Simulation summary

When ordered GaAs0.5Sb0.5 (100) [Pmn21] (4.2 Å film) is calculated with PET-MAD-S 1.6+D3(BJ) (machine-learned potential), the surface energy is 0.61 J m-2.
When the (10-10) surface of Ca2PdAl3 [P63/mmc] (14.5 Å film) is calculated with vdW-DF3-opt2 (remark: doubtful: it includes the strain energy of another functional's geometry), the surface energy is 0.98 J m-2.
When the (100) surface of RuCuAl4 [P4/nbm] (11.9 Å film) is calculated with DFT (PBEsol), the workfunction is 4.29 eV.
When a neutral Bi vacancy in Na2BiSbTe4 [P2/m] (32-atom cell, from the pure elements) is calculated with DFT (PBEsol), the ΔE_f is 3.16 eV.
When Mo substituting for Te (site 2 of 5) in Ga7Te10 [R32] (1 in 20) is calculated with TASK, the calculated width of the largest electronic gap close to E_F is 1.176 eV and the calculated E_LUMO − E_HOMO is 1.176 eV.
When ordered Rb0.5K0.5C (010) [Pnma] (11.4 Å film) is calculated with r²SCAN+D3(BJ)-ATM, the E_vac − E_CBM is 0.47 eV.
We ran r²SCAN+SOC on a neutral vacant silver site (Va_Ag) (5-fold site) in Ag3As2O8 [P-1] (26-atom cell) and found that its density of states N(E) averaged over approximately E_F ± 0.4 eV is 0.272 states/eV per atom.
We ran BEEF-vdW on L12 FePd3 [Pm-3m] and found that its density of states N(E) averaged over approximately E_F ± 0.4 eV is 1.009 states/eV per atom, its spin polarization around the Fermi energy is -57.20 % and its maximum local spin moment is 3.211 Bohr magnetons. Measurements on it find an ordered moment of 2.7 μB (Cu3Au type, for Fe).
We ran DFT-LDA on AlGa2Si3P3 [Cm] (remark: doubtful: it includes the strain energy of another functional's geometry) and found that its formation energy per atom is -0.29 eV/atom.
When TiSi7C8 [Cm] is calculated with HSE06 hybrid DFT, the calculated width of the largest electronic gap close to E_F is 2.499 eV and the calculated E_LUMO − E_HOMO is 2.499 eV.
We ran DFT-LDA on Ag3PS4 (silver tetrathiophosphate) [Pmn21] and found that its calculated width of the largest electronic gap close to E_F is 0.916 eV and its calculated E_LUMO − E_HOMO is 0.916 eV. Measurements on it find a band gap of 2.43 eV (powder, diffuse reflectance).
We ran r2SCAN meta-GGA on molybdenum on the tungsten site (Mo_W) in Sr2CoWO6 (strontium cobalt tungstate) [P21/c] (1 in 4) and found that its total spin moment per cell is 12 Bohr magnetons and its maximum local spin moment is 2.660 Bohr magnetons.
When VZn8 intermetallic [I4/mmm] is calculated with HSE06 hybrid DFT, the magnetization M is 0.24 Bohr magnetons per atom.
We ran r2SCAN meta-GGA on platinum on the nickel site (Pt_Ni) (next to 2 Co, 8 Fe and 2 Ni) in Fe4CoNi3 intermetallic [I4/mmm] (1 in 12) and found that its density of states N(E) averaged over approximately E_F ± 0.4 eV is 0.743 states/eV per atom, its spin polarization around the Fermi energy is -63.64 %, its total spin moment per cell is 60.85 Bohr magnetons and its maximum local spin moment is 3.039 Bohr magnetons.
We ran r2SCAN meta-GGA on a neutral Nb vacancy (next to 6 N) in Nb2CN [P-6m2] (32-atom cell) and found that its density of states N(E) averaged over approximately E_F ± 0.4 eV is 0.387 states/eV per atom.
We ran r2SCAN meta-GGA on a (100) slab of Y2Ni2Ga intermetallic [Immm] (6.2 Å film) and found that its ⟨d_NN⟩ is 2.531 angstrom, its film thickness measured between the outermost atomic centers is 4.244 angstrom and its smallest interatomic separation is 2.312 angstrom.
When neutral indium on the arsenic site (In_As) (next to 4 Al) in indium gallium aluminum arsenide InGa2Al3As6 [Pmm2] (24-atom cell, from the pure elements) is calculated with HSE06 hybrid DFT (remark: doubtful: it includes the strain energy of another functional's geometry), the ΔE_f is 3.88 eV.
We ran DFT (PBEsol) on the (110) surface of Ti2MoFe [P4/mmm] (4.3 Å film) and found that its surface energy is 2.50 J m-2.
When SrMoO4 (strontium molybdate) [I41/amd] is calculated with HSE06 hybrid DFT, the atomic volume is 16.9 Å³/atom. Experimentally, SrMoO4 (I41/a) has a volume of 14.71 Å³/atom (diffraction).
We ran DFT-LDA on lead on the bismuth site (Pb_Bi) in YZrBi intermetallic [I4/mmm] (1 in 10) and found that its density of states N(E) averaged over approximately E_F ± 0.4 eV is 0.991 states/eV per atom.
When a neutral vacant tungsten site (Va_W) (site 3 of 4) in ordered WS0.5Se1.5 [Pmm2] (24-atom cell, from the pure elements) is calculated with DFT-LDA (remark: doubtful: it includes the strain energy of another functional's geometry), the ΔE_f is 5.59 eV.
We ran DFT (PBEsol) on InGaAl3Sb5 [Cm] and found that its atomic volume is 30.1 Å³/atom.
We ran DFT (PBEsol) on calcium on the zinc site (Ca_Zn) in zinc silicate-II (1 in 8) and found that its ΔE_sub is -3.21 eV.
When iron on the molybdenum site (Fe_Mo) (site 2 of 2) in zinc molybdenum oxide Zn3Mo2O9 [P21/m] (1 in 4) is calculated with DFT-LDA, the calculated width of the largest electronic gap close to E_F is 0.862 eV and the calculated E_LUMO − E_HOMO is 0.862 eV.